Simulation summary

Q: What does LDA give for RhCo2Ni (No. 25) (remark: doubtful: it includes the strain energy of another functional's geometry)?
A: The formation energy is 0.10 eV/atom.

Task: estimate the MACE-MPA-0 (machine-learned potential) result for Al6As5Sb (No. 156).
Answer: elastic constant C44 28.50 GPa

Task: estimate the AM05 result for the (10-10) surface of YRe2 (P63/mmc) (9.4 Å film).
Answer: work function 2.46 eV

Q: What does PBE+D3 give for ordered In0.5Ga0.5Se (No. 160) (remark: doubtful: it includes the strain energy of another functional's geometry)?
A: The formation energy is -0.55 eV/atom.

Task: estimate the optB86b-vdW result for PbCdTe2(11-20) surface (No. 166) (4.4 Å thick film).
Answer: ionization potential 5.00 eV

Task: estimate the PBEsol result for ordered Sn0.5Si0.5O2(110) surface (No. 141) (7.0 Å thick film).
Answer: electron affinity 6.25 eV

Q: What does PBEsol give for GeTiO4 (No. 216)?
A: The lattice constant a is 8.161 Å.

Task: estimate the PBEsol result for a N-for-O substitution (3-fold site) in InGaO3 (No. 194) (on 1 of 18 sublattice sites) (remark: doubtful: it includes the strain energy of another functional's geometry).
Answer: substitution energy 4.24 eV

Task: estimate the r2SCAN result for fcc Ga.
Answer: lattice constant a 4.150 Å, density 6.477 g/cm³, mean distance to the nearest neighbour 2.935 Å and mean distance from Ga to its 12 nearest neighbours 2.935 Å
In the lab, Ga (complex, Cmce) shows a density of 5.91 g/cm³ (298 K).

Q: What does PBE give for ZrO2 (No. 68) (at a (110) biaxial strain of -3.6%)?
A: The lattice constant a is 4.939 Å, the lattice constant b is 5.197 Å and the lattice constant c is 5.090 Å.

Task: estimate the PBEsol result for the (100) surface of Ti4CN (I-4m2) (6.2 Å film).
Answer: surface energy 2.06 J/m2

Q: What does PBE give for zinc-blende AlSb(110) surface (11.0 Å thick film)?
A: The electron affinity is 4.26 eV.
When it is measured, the electron affinity is 3.6 eV ((110) face, photoelectric threshold minus the band gap).